Computed values

PBE+D3(BJ) run on CuSe2NbO7 [Cmcm] finished: lowest zone-centre optic mode frequency (negative when imaginary) = -151.3 cm-1
LDA run on ordered PbS0.5Se0.5, 2D slab, in-plane uniaxial ε = -2%, ⊥ shortest lattice translation (remark: doubtful) finished: electron affinity (EA) = 3.4 eV
MACE-MPA-0 (machine-learned potential) run on AlNb3 [R-3m] finished: volume = 18 Å³/atom
PBE0 run on Cs2PtI3F3 [Fmm2] finished: computed lowest direct bandgap = 2.267 eV
PET-OMat-S (machine-learned potential) run on layered α-lithium aluminate, (0001) plane strained biaxially by +1% finished: energy relative to the unstrained structure = 2.432 meV/atom, average of the two in-plane principal stresses (tension taken as positive) = 4.617 GPa
AM05 run on RuNiAl4 [R-3m], +3% biaxial strain in the (10-10) plane, other dimensions held finished: mean density of states in a window of roughly ±0.2 eV centred on EF = 0.559 states/eV per atom
SevenNet-l3i5 (machine-learned potential) run on CaCdGeP2 [P63mc], +2% [11-20] uniaxial strain finished: volume = 24 Å³/atom
PBEsol run on HfSSe, 2D slab, under an in-plane biaxial strain of +1% finished: energy relative to the unstrained structure = 2.041 meV/atom, mean in-plane stress (σxx + σyy)/2 (negative in compression) = 0.897 N/m
PBEsol run on YScGe [I4/mmm] finished: mean density of states in a window of roughly ±0.2 eV centred on EF = 1.271 states/eV per atom
HSE06@PBE run on PbSnO2 [P4mm], +0.5% [110] uniaxial strain finished: computed lowest direct bandgap = 2.486 eV
PET-OMat-S (machine-learned potential) run on ordered Zr0.25Ti0.75Si2 [C222], ε = +2% along [100], all other strain components zero finished: energy relative to the unstrained structure = 4.196 meV/atom, uniaxial stress (tension positive) = 4.378 GPa
SCAN run on ordered Sn0.5Si2.5Ge2C [Cm] finished: computed E_gap = 0.0 eV
PBEsol run on WSnS4 [Imma], (001) plane strained biaxially by -2% finished: longest S–X distance (X = first-shell neighbor) = 2.624 Å, (001) out-of-plane strain = 1.366 %
MACE-MPA-0 (machine-learned potential) run on YTiO2S [P4/mmm] finished: lowest zone-centre optic mode frequency (negative when imaginary) = -252.6 cm-1
PBE run on Pb2AlNbO6 [P4/mmm], +3% [110] uniaxial strain finished: avg. transverse strain εT = -0.779 %
PBE run on Ge2Si [Imm2], at p = 2 GPa finished: volume = 22 Å³/atom
vdW-DF-cx run on TlAlSb2 [P-4m2] finished: enthalpy of formation = 0.0 eV per atom
WC run on MnFePt2 [I-4m2] finished: mean density of states in a window of roughly ±0.2 eV centred on EF = 0.669 states/eV per atom, average Fermi velocity = 3.313 10⁵ m/s, degree of spin polarisation around EF = 54.13 %, maximum spin magnetic moment on a single atom = 3.413 Bohr magnetons
PBE run on LuTaO4 [P2/c] finished: minimum distance from Ta to any other atom = 1.900 Å
PET-MAD-S 1.6 (machine-learned potential) run on monoclinic titanium monoxide [C2/m], (001) plane strained biaxially by -1% finished: volume = 11 Å³/atom; vs measured: unstrained TiO (C2/m): volume 10.80 Å³/atom (diffraction)
r2SCAN+D3(BJ) run on trigonal selenium [P3221] finished: total energy with respect to the C2/m structure = -192.5 meV/atom
PET-OMat-S (machine-learned potential) run on zirconium silicate [F-43m] finished: volume = 24 Å³/atom; vs measured: ZrSiO4 (I41/amd): volume 10.97 Å³/atom (diffraction)
PBEsol+D3(BJ) run on ordered CsCl0.5Br0.5 [P4/mmm], (001) plane strained biaxially by -1.5% finished: conduction-band effective mass = 0.49 mₑ
PBE run on WMo2 [Fmmm], +2% uniaxial strain along [010] finished: mean density of states in a window of roughly ±0.2 eV centred on EF = 0.583 states/eV per atom, energy relative to the unstrained structure = 5.678 meV/atom, uniaxial stress (tension positive) = 5.941 GPa
PBEsol run on ordered IrSi0.25Ge0.75 [R3] finished: density = 14.95 g/cm^3, average nearest-neighbour interatomic distance = 2.523 Å, cell length a = 6.870 Å, lattice constant c = 8.271 Å, mean bond length between the Ir site and its 13 nearest neighbours = 2.780 Å
PBE0@PBE run on aluminum arsenide, (001) plane strained biaxially by -4.5% finished: computed lowest direct bandgap = 3.407 eV; vs measured: unstrained AlAs (F-43m): smallest direct gap 3.0 eV (298 K)
vdW-DF-cx run on 1T-TiSe2 [P-3m1] finished: lowest zone-centre optic mode frequency (negative when imaginary) = 136.3 cm-1
HSEsol run on CaMn2Sb2 [P-3m1], at 4 GPa finished: maximum spin magnetic moment on a single atom = 4.215 Bohr magnetons; vs measured: CaMn2Sb2 (trigonal CaAl2Si2-type, P-3m1) at ambient pressure: ordered moment 2.8 μB (for Mn, neutron diffraction)
SevenNet-0 (machine-learned potential) run on molybdenum mononitride [P63/mmc], +1.6% [0001] uniaxial strain finished: energy relative to the unstrained structure = 5.280 meV/atom, uniaxial stress (tension positive) = 10.50 GPa
HSE06@PBE run on Pb2ZrSnO6 [P4mm] finished: computed lowest direct bandgap = 3.918 eV
CHGNet 0.3.0 (machine-learned potential) run on MoSeTe, 2D slab, under an in-plane biaxial strain of -0.75% finished: energy relative to the unstrained structure = 0.886 meV/atom, mean in-plane stress (σxx + σyy)/2 (negative in compression) = -0.451 N/m
r2SCAN+D3(BJ) run on AlB3N4 [Imm2] finished: longest N–X distance (X = first-shell neighbor) = 1.564 Å